Simulation summary

DFT-r2SCAN predicts that the (11-20) surface of Sc3AlN4 (R-3m) (6.2 Å film) has an ionization potential of 3.81 eV.
MACE-MPA-0 (machine-learned potential) gives MgCaO$_{4}$ (P2$_{1}$/c) a bulk modulus of 111 GPa.
PET-OMat-S (machine-learned potential) gives Pb$_{2}$SnIn$_{3}$Na$_{2}$ (Pmmm) a formation energy of -0.11 eV/atom.
MACE-MPA-0 (machine-learned potential) predicts that the (11-20) surface of La2FeAlO6 (R-3) (11.1 Å film) (remark: not the ground state) has a surface energy of 0.94 J/m2.
PBE+D3(BJ) gives a tetragonal GeO$_{2}$(100) slab (9.0 Å thick layer) (remark: doubtful: it includes the strain energy of another functional's geometry) a surface energy of 1.14 J/m2.
HSE06@PBE gives P substituting for S in a sheet of MoSSe (8.33% P) a calculated widest gap near the Fermi level of 1.420 eV, a calculated gap between filled and empty levels of 0.406 eV, a net spin moment of the cell of 1 μB and a largest spin moment on one atom of 0.145 μB.
DFT-PBE gives orthorhombic SnAg$_{3}$ a volume of 19.4 Å³/atom. Experimentally, SnAg3 (Pmmn) has a volume of 18.49 Å³/atom (diffraction).
TPSS gives NiCdSb4 (P21/c) a calculated band gap of 0.00 eV.
PET-OMat-S (machine-learned potential) predicts that Sn$_{2}$NbSe$_{6}$ (C2/m) (remark: doubtful: it includes the strain energy of another functional's geometry) has a formation energy of -0.43 eV/atom.
DFT (LDA) gives a two-dimensional structure of MnInPCl (R3m) (1 layer thick) (remark: doubtful) a work function of 5.02 eV.
DFT-PBEsol gives InSc$_{3}$N$_{4}$ (C2/m) a lattice constant a of 11.09 Å, a lattice constant b of 6.378 Å, a lattice constant c of 5.546 Å and a β of the conventional cell of 109.5 °.
DFT (LDA) predicts that a Li$_{2}$SiO$_{3}$(110) slab (Cmc2$_{1}$) (9.2 Å thick layer) has an electron affinity of 2.71 eV.
DFT-PBEsol predicts that LaSr (P$\bar{6}$m2) has a density of states within about 0.2 eV of the Fermi level of 1.698 states/eV per atom, a mean Fermi velocity of 2.132 10⁵ m/s, a shear modulus (Hill average) of 9.95 GPa, a Young's modulus (Hill average) of 25.75 GPa, an elastic constant C11 of 34.62 GPa and an elastic constant C12 of 20.87 GPa.
DFT-PBE gives a MoTa(010) slab (Cmmm) (14.0 Å thick layer) a mean distance to the nearest neighbour of 2.746 Å, a distance between the film's outermost nuclei of 11.63 Å and a shortest distance between two atoms of 2.710 Å.
DFT-PBEsol gives a WZ AlAs(11$\bar{2}$0) slab (10.0 Å thick layer) an electron affinity of 3.98 eV. In the lab, AlAs (zincblende, F-43m) shows an electron affinity of 3.5 eV (298 K).
DFT-PBE gives a SnGeSiN$_{4}$(010) slab (P2$_{1}$/m) (7.8 Å thick layer) (remark: doubtful: it includes the strain energy of another functional's geometry) a surface energy of 1.69 J/m2.